Simulation summary

At the r²SCANh level, tetragonal Ba2CoSi2O7 shows a mean atomic volume of 15.2 Å3/atom. Experimentally, it has a volume of 14.85 Å³/atom (293 K, diffraction). At the r²SCAN+rVV10 level, LaZrN2 (space group R-3m) shows a total magnetic moment per atom of 0.00 μ_B/atom. At the r²SCAN level, the (201) facet of Nb6AuSb (space group Pm-3) shows a surface energy of 2.06 J/m^2. At the HSE06, as a correction to r²SCAN+rVV10 level, the (0001) facet of SrBi2O6 (space group P-31m) (remark: about 1.9 eV more on a face of like energy) shows an ionization energy I from DFT-HSE06 of 6.57 eV and an electron affinity (EA) from the HSE06 hybrid functional of 3.77 eV. According to HSE, NiGeO3 (space group R-3) has a calculated direct band gap of 4.86 eV and a calculated band-gap energy (incl. SOC) of 4.75 eV. According to HSE, Sr3Hf2O7 (space group Ccce) has a calculated direct band gap of 5.73 eV and a calculated band-gap energy (incl. SOC) of 5.69 eV. According to r²SCAN, Ca4OF6 (space group P4_2/nmc) has a bulk modulus B0 of 86 GPa. At the the study of a defect (r²SCAN, against HSE06's band edges) level, a Co interstitial in LiNbO3-type zinc metastannate (space group R3c) shows a defect formation energy at mid-gap under the most favorable growth conditions of -0.92 eV and a formation energy of the interstitial with the Fermi level at midgap, referenced to the pure element of -0.92 eV. At the r²SCAN level, the (001) surface of MoRu2 (space group Cmcm) shows a surface energy of 2.45 J/m^2. At the r²SCAN, against HSE06's band edges level, Li at the Ga position in ordered Ga0.25Al0.75P (space group P-43m) shows a defect PL peak position of 1.08 eV. At the r²SCAN level, Hf2Sb3Te (space group Pnnm) shows a mean atomic volume of 24.8 Å3/atom. At the r²SCAN+rVV10 level, LiHfON (space group I4_1md) shows an enthalpy of formation of -2.41 eV/atom. At the r²SCAN level, Ca2Rh3P3 (space group Immm) shows an enthalpy of formation of -1.09 eV/atom. According to r²SCAN+rVV10, Li4CuAgGe2 (space group I-42d) has a bulk modulus B0 of 65 GPa. According to HSE06, as a correction to r²SCAN+rVV10, the (11-2) facet of Ag2CdGeSe3S (space group Cm) has an ionization energy I from DFT-HSE06 of 5.83 eV and an electron affinity (EA) from the HSE06 hybrid functional of 4.71 eV. According to r²SCANh, Hf7Zr(CN2)16 (space group C2) has an enthalpy of formation of -0.62 eV/atom.